## Ge5C3 (P3m1)
revTPSS results
D(E) averaged from about 0.2 eV below to about 0.2 eV above EF: 0.325 states/eV per atom

## TaMoSe4 (P-6m2)
PBE+D3(BJ) results
E_form: -0.7 eV atom⁻¹

## beta-NaFeO2-type MgSiN2
PET-OMat-S+D3(BJ) (machine-learned potential) results
E_form: -1.4 eV atom⁻¹

## InAl7N8 (P3m1)
DFT (PBEsol) results
electron effective mass m*: 0.47 m_0

## matlockite (PbFCl) (P4/nmm), -2% biaxial strain in the (100) plane
DFT (PBEsol) results
remark: without LO-TO splitting
highest-frequency Γ mode without LO–TO splitting: 294 cm⁻¹

## Ti3TaNb4Ru8 (P4mm), +1% biaxial strain in the (100) plane
SCAN results
calculated energy band gap: 0.0 eV

## CsGeI3 (Pm-3m), on the lattice of CsSnI3
PBE0 results
calculated Eg (direct): 2.056 eV
experiment: unstrained CsGeI3 (R3m): band gap 1.6 eV

## BiRuLa2O6 (R3)
SevenNet-0 (machine-learned potential) results
cell volume per atom: 15 Å³/atom

## W7Mo (C2/m), +1.5% biaxial strain in the (001) plane
DFT (PBE) results
unit-cell parameter a: 5.594 Å
b-axis lattice constant: 18.29 Å
unit cell dimension c: 2.731 Å
calculated density: 17.49 g/cm3
average nearest-neighbour interatomic distance: 2.731 Å
smallest first-neighbour distance of molybdenum: 2.731 Å

## SnSb2Te4, freestanding sheet
GLLB-SC results
electron effective mass m*: 0.11 m_0

## WMo3S8 (Pmm2)
PET-OMat-S+D3(BJ) (machine-learned potential) results
cell volume per atom: 18 Å³/atom

## CoPd2Ni (P4/mmm), +3% biaxial strain in the (110) plane, other dimensions held
DFT (PBE) results
magnetization M: 0.9 μ_B/atom

## SrPbAsBr (Pmm2)
GLLB-SC results
remark: doubtful
electron effective mass m*: 0.81 m_0

## IrCo3Si4 (R3)
GFN1-xTB (tight binding) results
elastic stiffness coefficient c44: 67.54 GPa
ν (Hill average): 0.336
polycrystalline longitudinal sound velocity: 5.635 km/s
speed of sound (shear waves, polycrystal): 2.802 km/s
Debye temperature derived from elastic moduli: 404.9 K

## Ni2Cu3 (R-3m)
SevenNet-l3i5 (machine-learned potential) results
E_form: 0.0 eV atom⁻¹

## Sn3ZnO4 (Pmm2)
PBE+D3(BJ) results
hole conductivity effective mass (directional harmonic mean): 0.663 m_0
Hill shear modulus: 18.85 GPa
aggregate Young's modulus Y (VRH): 46.94 GPa
ν (Hill average): 0.245

## VAl (P-6m2)
DFT (PBEsol) results
remark: without LO-TO splitting
highest-frequency Γ mode without LO–TO splitting: 369 cm⁻¹

## GeSi2O6 (C2), +2% biaxial strain in the (001) plane
DFT (PBEsol) results
cell volume per atom: 14 Å³/atom

## Li2TaNbO6 (R-3), +3% biaxial strain in the (0001) plane
SevenNet-l3i5 (machine-learned potential) results
cell volume per atom: 11 Å³/atom

## ScYAl2O6 (P4/mmm)
DFT (PBEsol) results
cell volume per atom: 10 Å³/atom

## CdHgS2 (Cm), +1% uniaxial strain along [100], other dimensions held
GLLB-SC results
electron effective mass m*: 0.09 m_0

## GeSi3O8 (C2/m), -2.4% biaxial strain in the (001) plane
SevenNet-0 (machine-learned potential) results
lowest ω_opt(Γ) (< 0 if imaginary): 225.0 cm⁻¹

## MoC (P63/mmc)
MACE-MPA-0 (machine-learned potential) results
cell volume per atom: 10 Å³/atom

## ScBAl2N4 (P3m1)
DFT-LDA results
E_form: -1.4 eV atom⁻¹